Simulation summary

CH₄ [I4̄3m], at p = 1.5 GPa | HSE06+D3 | calculated direct band gap: 9.795 eV
rocksalt NbC, -1% biaxial strain parallel to (110) | MEAM (force field) | volume per atom: 11.7 Å^3/atom [observed: unstrained NbC (Fm-3m): volume = 11.16 Å³/atom (diffraction)]
ZnSrOTe [P6₃mc], +1.5% (101̄0) biaxial strain, out-of-plane dimension fixed | r2SCAN | average distance from each atom to its closest neighbor: 2.240 Å | smallest first-neighbour distance of strontium: 2.495 Å | longest Sr bond length in the first coordination shell: 2.506 Å
CoTeI [Pmmn], +1.6% axial strain in the [100] direction | SCAN | average DOS within approximately ±0.2 eV of the Fermi level: 0.307 states/eV per atom
Cr₃Sr₂As₂O₂ [I4̄m2], -1% biaxial strain parallel to (001) | r2SCAN | lowest Γ-point phonon frequency excluding acoustic modes (imaginary reported as negative): 61.84 cm-1
InCu₄Cr [F4̄3m] | PBEsol | density: 8.692 g cm⁻³ | average distance from each atom to its closest neighbor: 2.557 Å | a: 6.852 Å | mean distance d_avg of the 16 nearest atoms from the Cr site: 2.872 Å
CuRuMo₂ [P4mm] | optB88-vdW (remark: doubtful: it includes the strain energy of another functional's geometry) | formation enthalpy: 0.21 eV atom⁻¹
Ag₃LiPd₄Zr₄ [Imm2] | r2SCAN | avg. distance from Li to its 10 NNs: 2.870 Å
PbSnNb₁₀ [C2/m] | PBEsol | volume per atom: 18.2 Å^3/atom
CsCu2F3 [Immm] | r2SCAN | lowest Γ-point phonon frequency excluding acoustic modes (imaginary reported as negative): -36.84 cm-1
WCdN₂ [P6₃mc] | PET-OMat-S (machine-learned potential) | elastic constant C44: 46.66 GPa | Poisson's ratio (Hill): 0.292 | vL (polycrystal): 5.124 km/s | vt (polycrystal): 2.777 km/s | Debye temperature (elastic): 400.0 K
Sr4ZnCdBi4 [Cm] | HSE06 | density: 6.472 g cm⁻³ | average distance from each atom to its closest neighbor: 3.094 Å | a: 18.06 Å | b-axis lattice constant: 4.835 Å | cell length c: 8.020 Å | lattice angle β of the conventional cell: 90.98 °
Mg₃SSe₂ [Immm] | DD-RSH-CAM | calculated direct band gap: 3.183 eV
Ga₂Ca₃Sr [P4mm] | PET-MAD-S 1.6 (machine-learned potential) | volume per atom: 32.0 Å^3/atom
SnSr₄Te₅ [R3̄m] | PBEsol (remark: without LO-TO splitting) | highest Γ-point phonon frequency: 160 cm-1
Ag2ZnPbTe4 [I-42m], at 3 GPa | optB88-vdW | calculated band gap: 0.00 eV